Computed values

anatase HfO₂, +0.5% isotropic strain within the (001) plane by r2SCAN (remark: without LO-TO splitting) → highest-frequency Γ mode without LO–TO splitting 654 1/cm; vs observed: unstrained HfO2 (P21/c): highest zone-centre phonon 773 cm⁻¹ (Raman scattering)
rutile-type O₂Zr, -0.5% isotropic strain within the (001) plane by MACE-MPA-0+D3(BJ) (machine-learned potential) → V/N 13.1 A^3/atom; vs observed: unstrained O2Zr (P21/c): volume 11.88 Å³/atom (diffraction)
MgS (space group P63mc) by PET-MAD-S 1.6 (machine-learned potential) → V/N 22.7 A^3/atom; vs observed: MgS (Fm-3m): volume 17.61 Å³/atom (diffraction)
CuSn3O4 (space group Pmm2), at 4.5 GPa by PBEsol+D3 → near-Fermi-level density of states (DOS, window half-width ≈ 0.2 eV) 0.279 states/eV per atom, largest local spin magnetic moment μ_spin 0.005 Bohr magnetons
GePt₂ (space group Pnma, #62), in the Co₂Ge lattice by PBE → near-Fermi-level density of states (DOS, window half-width ≈ 0.4 eV) 0.314 states/eV per atom
D022 Al₃Ta by r2SCAN → near-Fermi-level density of states (DOS, window half-width ≈ 0.2 eV) 0.134 states/eV per atom, Hill shear modulus 115.9 GPa, aggregate Young's modulus Y (VRH) 274.1 GPa, second-order elastic constant C11 271.6 GPa, second-order elastic constant C12 103.1 GPa, second-order elastic constant C13 60.36 GPa
ordered NiSi₀.₂₅Ge₀.₇₅ (space group Pm, #6), +0.8% isotropic strain within the (010) plane by CHGNet 0.3.0 (machine-learned potential) → E_strain 0.373 meV per atom, avg. in-plane stress (+ = tension) 0.595 GPa
AlB2-type ZrB2 (space group P6/mmm) by PBEsol → lowest optical-branch frequency at the BZ center (negative for an imaginary mode) 463.1 1/cm
O₂Sn (space group P4₂/nmc, #137) by LDA (remark: without LO-TO splitting) → highest-frequency Γ mode without LO–TO splitting 720 1/cm; vs observed: O2Sn (rutile, P42/mnm): highest zone-centre phonon 779.5 cm⁻¹ (powder, 80 K, Raman spectroscopy)
gamma-Ni by PBE → near-Fermi-level density of states (DOS, window half-width ≈ 0.2 eV) 1.608 states/eV per atom, Fermi velocity averaged over the Fermi surface 2.912 10⁵ m/s, spin polarization around the Fermi energy -78.73 %, largest local spin magnetic moment μ_spin 0.626 Bohr magnetons; vs observed: ordered moment 0.6 μB (for Ni, reduced to saturation at 0 K)
rock-salt PbTe, uniaxial strain ε = -1% along [001] by PBE → density 7.916 g cm⁻³, avg. NN distance r_NN 3.252 Å, distance from tellurium to the closest atom in its first coordination shell 3.252 Å, longest Te bond length in the first coordination shell 3.286 Å, mean transverse strain ε_trans 0.051 %; vs observed: unstrained PbTe (altaite, Fm-3m): density 8.16 g/cm³ (293 K)
ordered In₀.₅Ga₀.₅Sb (space group R-3m, #166) by PBEsol → second-order elastic constant C13 56.60 GPa, second-order elastic constant C33 69.01 GPa, second-order elastic constant C44 34.35 GPa, ν_H 0.378, longitudinal wave velocity of the polycrystalline aggregate 3.397 km/s, transverse acoustic velocity v_T in polycrystalline form 1.503 km/s
Al₃As₂P (space group P3m1, #156), uniaxial strain ε = -1% along [11-20] by PBE → E_strain 0.810 meV per atom, uniaxial stress σ (positive in tension) -1.130 GPa
Fe2Co3Ni3 (space group P-4m2), +1.5% biaxial strain in the (001) plane by PBEsol → V/N 10.7 A^3/atom
zinc-blende AlP, (001) biaxial strain, ε_∥ = +2.25%, ε_⊥ = 0 by r2SCAN → E_strain 12.35 meV per atom, avg. in-plane stress (+ = tension) 4.206 GPa
21R-CSi (space group R3m, #160), -0.8% isotropic strain within the (0001) plane by PBEsol → conduction-band effective mass 0.50 m_e; vs observed: unstrained CSi (alpha, wurtzite, P63mc): electron mass 0.6 m_e (300 K)
FeGeLuSn₃ (space group Cmmm, #65) by PBE → V/N 22.2 A^3/atom
K2SeBr6 (space group Fm-3m) by PBE → computed band-gap energy 1.67 eV
CNi₂V₃W (space group Fd-3m, #227) by PBE → formation enthalpy -0.23 eV per atom
Co₃Li₄MnO₈ (space group R-3m, #166), (0001) biaxial strain, ε_∥ = -3%, ε_⊥ = 0 by PBEsol (remark: doubtful: the average over energy may be far from the value at the Fermi level itself, and can even change the other way) → spin polarization around the Fermi energy -67.25 %
MnGaAlS4, sheet, +4.5% uniaxial strain in its plane, at right angles to a shortest lattice vector, other dimensions held by PBEsol → near-Fermi-level density of states (DOS, window half-width ≈ 0.2 eV) 0.239 states/eV per atom, spin polarization around the Fermi energy 21.58 %, largest local spin magnetic moment μ_spin 3.994 Bohr magnetons
ordered Mg₀.₅Zn₀.₅O (space group C2, #5), uniaxial strain ε = +1.5% along [010] by HSE06@PBE → computed band-gap energy 3.66 eV; vs observed: Mg0.5Zn0.5O (alloy): band gap 4.5 eV (film, metastable solid solution)
Mg₂O₅Sn₃ (space group R3m, #160) by PBE → V/N 16.6 A^3/atom
ZrCrN2 (space group P4/mmm), +0.75% biaxial strain in the (001) plane by r2SCAN → near-Fermi-level density of states (DOS, window half-width ≈ 0.2 eV) 0.347 states/eV per atom, Fermi velocity averaged over the Fermi surface 5.600 10⁵ m/s, spin polarization around the Fermi energy 45.85 %, largest local spin magnetic moment μ_spin 3.161 Bohr magnetons, E_strain 1.755 meV per atom, avg. in-plane stress (+ = tension) 3.544 GPa